1. SrCd2Ge2 (strontium cadmium germanide) [I4/mmm, tetragonal]: HSE (remark: doubtful: it includes the strain energy of another functional's geometry) ΔH_f -0.32 eV/atom
2. B2PAs [P-4m2, tetragonal], -0.75% biaxial strain in the (100) plane: GGA-PBEsol average volume per atom 12.3 Å³/atom
3. zirconium disulphide (ZrS2) [R-3m, rhombohedral], -1.5% biaxial strain in the (0001) plane: r2SCAN0 calculated smallest direct gap 3.479 eV
4. GaAlNP [R3m, rhombohedral], +1% biaxial strain in the (0001) plane, other dimensions held: MACE-MPA-0 (machine-learned potential) strain energy E_s 1.975 meV atom⁻¹, average in-plane stress (tensile positive) 1.950 GPa
5. BaSeI [Immm, orthorhombic], on the lattice of BaTeI: r²SCAN static dielectric constant ε_0 8.1
6. Sr2ScAuO6 (strontium scandium gold oxide) [Fm-3m, cubic]: r²SCAN static dielectric constant ε_0 27.9
7. Ti3Pt [Pm-3n]: PET-OMAD-S (machine-learned potential) (remark: without LO-TO splitting) maximum zone-center phonon frequency (no LO-TO splitting) 311 cm-1
8. Mg4CdZnO6 (magnesium cadmium zinc oxide) [C2/m, monoclinic]: r2SCAN+D3(BJ)-ATM ΔH_f -2.45 eV/atom
9. Na4BrCl3 [Pm-3m]: HSE06+BSE ground-state direct-exciton binding energy 0.794 eV, first bright exciton energy E_X 5.304 eV, refractive index at 589 nm including excitonic effects 1.796
10. Fe3TiSi2 (iron titanium silicide) [P-3m1, trigonal]: SCAN+rVV10 average volume per atom 10.8 Å³/atom
11. orthorhombic caesium lead bromide [Pnma, orthorhombic], +1.6% uniaxial strain along [010]: WC calculated VBM–CBM gap 2.76 eV
12. molybdenum dinitride (MoN2) [P-6m2, hexagonal], at 8 GPa: vdW-DF-cx average volume per atom 9.2 Å³/atom
13. ScInS2 (scandium indium sulfide) [R-3m, rhombohedral], -1% biaxial strain in the (0001) plane: SCAN0 calculated VBM–CBM gap 1.68 eV
14. GaBAl4N6 [Cm]: PET-OMAD-S (machine-learned potential) K_0 213 GPa
15. NaZn2GaO4 [I-42m]: GGA-PBEsol lowest zone-center optical phonon frequency (negative if imaginary) 138.1 cm-1, ⟨ε_∞⟩ 4.042, static refractive index n(0) averaged over directions 2.010, optical anisotropy Δn (n_e − n_o) 0.008
16. ordered HgS0.5Te0.5 [P3m1, trigonal]: r²SCAN volumetric mass density 7.603 g/cc, mean NN distance 2.661 angstrom, unit-cell parameter a 4.423 angstrom, cell parameter along the c axis 14.46 angstrom, ⟨d⟩ from the Hg site to its 4 NNs 2.715 angstrom
17. KNaMg2Si4O10F2 [C2/m], -4.5% uniaxial strain along [100]: HSE calculated VBM–CBM gap 7.26 eV
18. W2SnP (tungsten tin phosphide) [P4mm, tetragonal]: DFT-LDA N(E) within ~0.2 eV of E_F 0.495 states/eV per atom, mean magnitude of the group velocity on the Fermi surface 4.271 10⁵ m/s
19. SrSi2-type barium silicide: HISS average volume per atom 25.1 Å³/atom [measured: BaSi2 (P-3m1): volume 25.20 Å³/atom (diffraction)]
20. Mo-Cu-Rh compound Mo2CuRh [Pmm2, orthorhombic]: PET-OMat-S (machine-learned potential) isotropic shear modulus μ (Hill approximation) 71.34 GPa, Hill Young's modulus E_H 193.3 GPa, polycrystalline Poisson's ratio ν (Hill average) 0.355, speed of sound (longitudinal, polycrystalline) 5.521 km s⁻¹, aggregate shear-wave velocity V_S 2.619 km s⁻¹, elastic-constant Debye temperature T_D 361.4 K
21. ordered Sn0.4Si0.1Ge0.5 [Cm, monoclinic]: r2SCAN+SOC average volume per atom 27.1 Å³/atom
22. SnS2 [Pbcn]: vdW-DF (remark: without LO-TO splitting) maximum zone-center phonon frequency (no LO-TO splitting) 292 cm-1 [measured: SnS2 (P-3m1): highest zone-centre phonon 339 cm⁻¹ (single crystal, room-temperature far-infrared reflectivity)]
23. Sc2Si4O11 [P-1, triclinic]: HSE06+D3(BJ) ΔH_f -3.06 eV/atom
24. V-Ru-Pt compound VRuPt2 [P4/mmm, tetragonal]: MS0 calculated VBM–CBM gap 0.00 eV
25. KLuSe2 [P-3m1], -1% biaxial strain in the (10-10) plane: r²SCAN static dielectric constant ε_0 11.2
26. KLiTe (potassium lithium telluride) [P-6m2, hexagonal]: GGA-PBEsol calculated smallest direct gap 2.185 eV
27. SrLu2Se4 [Fd-3m]: HSE calculated smallest direct gap 3.323 eV
28. BaCrNiAs2 (barium chromium nickel arsenide) [I-4m2, tetragonal], +1.2% biaxial strain in the (100) plane: r2SCAN+rVV10 (remark: doubtful) N(E) within ~0.2 eV of E_F 0.332 states/eV per atom, degree of spin polarisation around E_F 95.78 %, largest local magnetic moment (spin contribution) 2.864 μ_B, strain energy E_s 2.620 meV atom⁻¹, average in-plane stress (tensile positive) 1.646 GPa
29. Y5ScSe3S3 [Cm]: r²SCAN average volume per atom 22.2 Å³/atom
30. CsRbBr2F2 [I4mm, tetragonal]: GGA-PBEsol calculated VBM–CBM gap 2.42 eV
31. Hf2Zr2N3 (hafnium zirconium nitride) [I4/mmm, tetragonal], on the lattice of Hf2Nb2N3: optB86b-vdW calculated VBM–CBM gap 0.00 eV
32. CsZnAs (cesium zinc arsenide) [C2/m, monoclinic]: MS0 average volume per atom 33.5 Å³/atom